DFT results

| formula | symmetry | system | method | remark | result | experiment |
|---|---|---|---|---|---|---|
| RbCuCrTe2 | I-4m2 | - | MS-PBEl | doubtful: it includes the strain energy of another functional's geometry | formation energy per atom -0.45 eV per atom | - |
| RaMgSbH | P3m1 | keeping the RaMgAsH lattice | PET-MAD-S 1.6 (machine-learned potential) | - | elastic tensor component C44 27.87 GPa; polycrystalline Poisson's ratio ν (Hill average) 0.310; vL (polycrystal) 3.568 km s⁻¹; shear sound speed (polycrystalline) 1.872 km s⁻¹; θD from the mean sound velocity 214.5 K | - |
| YLuFe2In4 | Amm2 | - | DFT-HSE06 | - | DOS near EF (about ±0.2 eV) 0.406 states/eV per atom; near-EF spin polarization -16.00 %; maximum site-projected spin moment 3.008 Bohr magnetons | - |
| CsLaSTe | R3m | - | DFT-PBEsol | - | formation energy per atom -1.67 eV per atom | - |
| Pt5Au | Cmmm | keeping the Pt5Ni lattice | DFT-r2SCAN | - | average nearest-neighbor distance 2.731 Å; average of the 12 shortest interatomic distances from the Au site 2.754 Å | - |
| Zn2Pd3Pt3 | Pmmm | - | AM05 | doubtful: it includes the strain energy of another functional's geometry | formation energy per atom -0.29 eV per atom | - |
| BaMgSn2O6 | R3 | - | MACE-MPA-0 (machine-learned potential) | - | bulk modulus B 111 GPa | - |
| Ru2GeSi | P21 | - | DFT-r2SCAN | - | theoretical Eg^dir 0.338 eV | RuSi0.5Ge0.5 (alloy, P213): band gap 0.2 eV (electrical transport) |
| Zr2FeIr2CoAl2 | P-4m2 | - | DFT-HSE06 | - | DOS near EF (about ±0.2 eV) 0.113 states/eV per atom; near-EF spin polarization 100 %; maximum site-projected spin moment 1.633 Bohr magnetons | - |
| γ-TiAl | P4/mmm | - | DFT-HSE06 | - | atomic volume 16.0 A^3/atom | - |
| BaCdPCl | R3m | - | DFT-PBEsol | - | minimum optical phonon frequency ω_min at the Γ point (imaginary modes negative) 73.88 cm-1; mean clamped-ion dielectric constant 7.162; directionally averaged long-wavelength refractive index 2.676 | - |
| CaV4O10 | Pmm2 | spins ferromagnetic | vdW-DF2 | - | magnetization M 0.13 μ_B/atom | - |
| V6TeSe | P-3 | - | MACE-MPA-0 (machine-learned potential) | - | shear sound speed (polycrystalline) 2.621 km s⁻¹; θD from the mean sound velocity 364.1 K | - |
| Pt5S8Se2 | P-3m1 | - | TPSSh | - | theoretical Eg 1.05 eV | - |
| C8H6I4 | P-1 | at a pressure of 6 GPa | r2SCAN+D3(BJ) | without LO-TO splitting | ω_max(Γ) 3206 cm-1 | - |
| Ba3Sc4O9 | R-3 | - | DFT-PBEsol | - | theoretical Eg^dir 3.636 eV | - |
| Y2ErZn6Al6 | Fmmm | - | DFT-PBEsol | - | atomic volume 17.9 A^3/atom | - |
| MnFe6Ge6 | Immm | - | DFT-r2SCAN | - | formation energy per atom -0.05 eV per atom | - |
| fcc Ir | Fm-3m | - | DFT (LDA) | - | elastic tensor component C44 296.1 GPa; polycrystalline Poisson's ratio ν (Hill average) 0.256; vL (polycrystal) 5.606 km s⁻¹; shear sound speed (polycrystalline) 3.211 km s⁻¹; θD from the mean sound velocity 442.2 K | C44 256 GPa (fcc, 298 K), Poisson's ratio 0.262 (fcc, 298 K, annealed), longitudinal speed of sound 5380 m/s (fcc, 293 K), transverse speed of sound 3050 m/s (fcc), Debye temperature 420 K (cubic) |
| SmV2Fe5Co5 | Imm2 | - | DFT-PBE | - | atomic volume 12.7 A^3/atom | - |
| Ru6Ag6CuNi3 | Fmm2 | [001]–[100] shear strain: +2.25% | PET-OMat-S (machine-learned potential) | - | strain energy 0.955 meV atom⁻¹; σ_shear 0.920 GPa | - |
| Cr5Ir | P4/mmm | - | MACE-MPA-0 (machine-learned potential) | - | minimum optical phonon frequency ω_min at the Γ point (imaginary modes negative) 97.50 cm-1 | - |
| CaZn3O4 | Cm | P1 configuration, 46% heteroatomic pairs | DFT-PBEsol | - | atomic volume 13.0 A^3/atom | - |
| Hf2CTe | P63/mmc | - | PET-MAD-S 1.6 (machine-learned potential) | without LO-TO splitting | ω_max(Γ) 545 cm-1 | - |
| karrooite (magnesium dititanate) | - | +0.8% (010) biaxial strain | DFT-r2SCAN | - | atomic volume 11.5 A^3/atom | unstrained MgTi2O5 (Cmcm): volume 11.37 Å³/atom (diffraction) |
| D03 Fe3Ge | - | +1.5% strain along [111], no Poisson relaxation | MS2 | - | DOS near EF (about ±0.2 eV) 0.811 states/eV per atom; Fermi velocity averaged over the Fermi surface 3.371 10⁵ m/s; near-EF spin polarization -30.66 %; maximum site-projected spin moment 2.430 Bohr magnetons; strain energy 2.494 meV atom⁻¹; uniaxial stress σ (positive in tension) 1.687 GPa | unstrained Fe3Ge (Pm-3m): ordered moment 2.2 μB (for Fe, magnetization and Mossbauer spectroscopy) |
| Pb2Sc2O5 | P4/mmm | - | r2SCAN+rVV10 | - | hole effective mass mh* harmonically averaged over directions 0.622 m_0 | - |
| NiAs-type scandium monotelluride | - | -2.4% strain along [11-20], no Poisson relaxation | PBEsol+SOC | - | DOS near EF (about ±0.2 eV) 0.825 states/eV per atom | - |
| CaAl2P2 | P63/mmc | - | DFT-HSE06 | - | theoretical Eg 0.91 eV | - |
| indium nitride | P42/mnm | - | DFT-PBEsol | - | bulk modulus B 125 GPa | InN (wurtzite, P63mc): bulk modulus 125 GPa (X-ray diffraction) |
| sodium aluminate | P63/mmc | - | WC | - | me* 0.37 m_0 | - |
| ilmenite-type zinc metastannate | R-3 | uniaxially strained by -3% along [0001] | DFT-HSE06 | - | me* 0.24 m_0 | - |